DFT results

When Pt3Cu4(101) (I4/mmm) (8.2 Å film) is calculated with MEAM (force field), the surface energy σ is 1.69 J/m². We ran DFT (r2SCAN) on V(Ge)^0 (site 3 of 3) in SrGe2O5 (P-1) (48-atom cell, from the pure elements) and found that its defect formation enthalpy ΔHf is 9.12 eV. We ran DFT (PBEsol) on a free-standing 2D crystal of Zr2SeTe3 and found that its computed energy of the lowest unoccupied state relative to the highest occupied state is 0.000 eV. We ran DFT (r2SCAN) on Pt4In(100) (I4/m) (12.5 Å film) and found that its avg. NN distance rNN is 2.713 Å, its slab thickness d between the centres of the outermost atoms is 11.37 Å and its shortest interatomic distance is 2.641 Å. When Co(Fe) in double perovskite Ca2FeSbO6 (1 in 4) is calculated with N12 (remark: not the ground state), the net spin magnetization integrated over the cell is 15 μB and the highest spin moment of any atom is 3.846 μB. When Cu5S4 (I-42m) is calculated with optPBE-vdW, the D(E) averaged from about 0.4 eV below to about 0.4 eV above EF is 0.639 states/eV per atom. We ran BEEF-vdW on LaRhP (I4_1md) and found that its D(E) averaged from about 0.4 eV below to about 0.4 eV above EF is 0.584 states/eV per atom. We ran DFT (r2SCAN) on Al(Co) (next to 6 Co and 6 Ni) in Co5Ni3 (I-4m2) (1 in 20) and found that its D(E) averaged from about 0.4 eV below to about 0.4 eV above EF is 0.849 states/eV per atom, its spin polarization ratio near the Fermi energy is -66.86 %, its net spin magnetization integrated over the cell is 41.96 μB and its highest spin moment of any atom is 1.985 μB. We ran r2SCAN+D4 on S(Se) (next to 3 Cd and 1 Mg) in MgCd6ZnSe8 (P-42m) (1 in 16) and found that its substitution energy is -0.27 eV. We ran r2SCAN+D3(BJ) on a free-standing 2D crystal of C3NH5Br (P-1) (2 layers) (remark: doubtful) and found that its electron band mass is 2.87 mₑ. We ran OFR2 on V(Nb)^0 (site 3 of 5) in Nb12Al3Sn (Pmmm) (32-atom cell) and found that its D(E) averaged from about 0.4 eV below to about 0.4 eV above EF is 1.125 states/eV per atom. When Cu2InSn(001) (Pmmn) (21.3 Å film) is calculated with PET-MAD-S 1.6 (machine-learned potential), the surface energy σ is 0.80 J/m². When Sc2RhGeSi(001) (C2/m) (8.4 Å film) is calculated with vdW-DF3-opt1, the D(E) averaged from about 0.2 eV below to about 0.2 eV above EF is 0.532 states/eV per atom. We ran hybrid DFT (HSE06) on Sr2Ni3(11-20) (P-3m1) (8.1 Å film) and found that its computed VBM–CBM gap is 0.00 eV. When Ag2GeS3 (Cmc21) is measured, the band gap is 1.98 eV (optical absorption edge). When Ag2GeS3 (Imm2) is calculated with DFT (r2SCAN), the computed VBM–CBM gap is 0.15 eV. We ran DFT (r2SCAN) on NaRhF6(001) (Fm-3m) (12.5 Å film) (remark: doubtful: the run may have ended in a false, metastable or unconverged electronic or spin state) and found that its D(E) averaged from about 0.2 eV below to about 0.2 eV above EF is 0.439 states/eV per atom and its spin polarization ratio near the Fermi energy is -100 %. We ran hybrid DFT (HSE06) on Zn(Rh)^0 in RhZn7 (Fm-3m) (32-atom cell, Zn-rich) (remark: doubtful: it includes the strain energy of another functional's geometry) and found that its defect formation enthalpy ΔHf is 0.31 eV. We ran r2SCAN+D3(BJ) on a free-standing 2D crystal of HfZr2STe5 (Cm) (2 layers) and found that its workfunction is 4.98 eV. When the (110) surface of K2Li2SnTe4 (Fmm2) (17.3 Å film) is calculated with vdW-DF-cx, the EA is 4.30 eV. When Cs2VF4(100) (I4/mmm) (6.3 Å film) is calculated with HSE03 (remark: not the ground state; doubtful: it includes the strain energy of another functional's geometry), the surface energy σ is 0.36 J/m². We ran DFT (PBEsol) on Ni(Au) (4-fold site) in InAu7Ge2 (I4/mmm) (7.14% Ni) and found that its D(E) averaged from about 0.4 eV below to about 0.4 eV above EF is 0.382 states/eV per atom. We ran hybrid DFT (HSE06) on SrAgIn(10-10) (P-62m) (6.7 Å film) (remark: doubtful: it includes the strain energy of another functional's geometry) and found that its surface energy σ is 0.66 J/m². We ran HISS on Sn(Ge)^0 (site 2 of 3) in SnGe3Si10 (Cm) (28-atom cell) and found that its computed largest spacing between adjacent energy levels near the Fermi level is 1.009 eV and its computed energy of the lowest unoccupied state relative to the highest occupied state is 1.009 eV. We ran MACE-MPA-0 (machine-learned potential) on P(Te) (site 1 of 2) in Ag2Ga2STe3 (C2) (1 in 12) and found that its substitution energy is 0.68 eV. We ran SG4 on LaRuGe3 (I4mm) (remark: doubtful: it includes the strain energy of another functional's geometry) and found that its formation energy from the elements is -0.71 eV/atom. We ran SevenNet-0 (machine-learned potential) on Ca3RuFe2O9 (P-3m1) and found that its maximum phonon frequency at Γ (simulation cell) is 727.6 cm^-1. We ran DFT (r2SCAN) on MgRh3In2(010) (Cmmm) (20.1 Å film) and found that its computed VBM–CBM gap is 0.00 eV. When a neutral Sn interstitial in MgLaSn (P31m) (27-atom cell, from the pure elements) is calculated with SevenNet-0 (machine-learned potential), the defect formation enthalpy ΔHf is 1.18 eV. When CdHg2SeTe2(100) (Cmc2_1) (13.5 Å film) is calculated with DFT (r2SCAN), the EA is 4.43 eV. When a neutral Ga-on-Al antisite in CaGa3Al (I4mm) (25-atom cell, from the pure elements) is calculated with PET-MAD-S 1.6 (machine-learned potential), the defect formation enthalpy ΔHf is -0.28 eV. We ran r2SCAN+rVV10 on In(Mg) in Mg2Sn2P3As (C2) (1 in 12) (remark: doubtful) and found that its substitution energy is 1.55 eV. When Fe substituting for V (5-fold site) in V4N3 (I4/mmm) (1 in 20) is calculated with DFT (PBEsol), the D(E) averaged from about 0.4 eV below to about 0.4 eV above EF is 0.657 states/eV per atom, the spin polarization ratio near the Fermi energy is -1.23 %, the net spin magnetization integrated over the cell is 2.585 μB and the highest spin moment of any atom is 2.250 μB.